NbSi4C3Ge2 (space group P3m1), at 3 GPa; PBEsol; density of states within about 0.2 eV of the Fermi energy: 0.379 states/eV per atom
Sr2HfRuO6 (space group P4/mmm), -2.4% (100) biaxial strain; PBE; cell volume per atom: 12.9 Å3/atom
Ba2ZrMoO6 (space group Fm-3m), under uniaxial strain of -2.4% in the [111] direction; LDA; net magnetization: 0.00 Bohr magnetons per atom
In2GaBAs4 (space group I-4); rev-vdW-DF2; formation enthalpy: -0.08 eV per atom
MnPtAgPb (space group F-43m); PW91; calculated band-gap energy: 0.00 eV
Cs2TeSe2 (space group Cmc21), +0.8% uniaxial strain along [010]; GLLB-SC (remark: doubtful); directional harmonic mean hole mass ⟨1/m_h*⟩⁻¹: 2.256 m_0
dimolybdenum nitride (space group R-3m); PBE; formation enthalpy: -0.26 eV per atom [lab value: Mo2N (I41/amd): formation enthalpy -81.9 kJ/mol (at 298 K, by combustion calorimetry)]
CsPt2Se3 (space group R-3m), on the lattice of CsPt2S3; r2SCAN; calculated lowest direct band-gap energy E_dir: 1.061 eV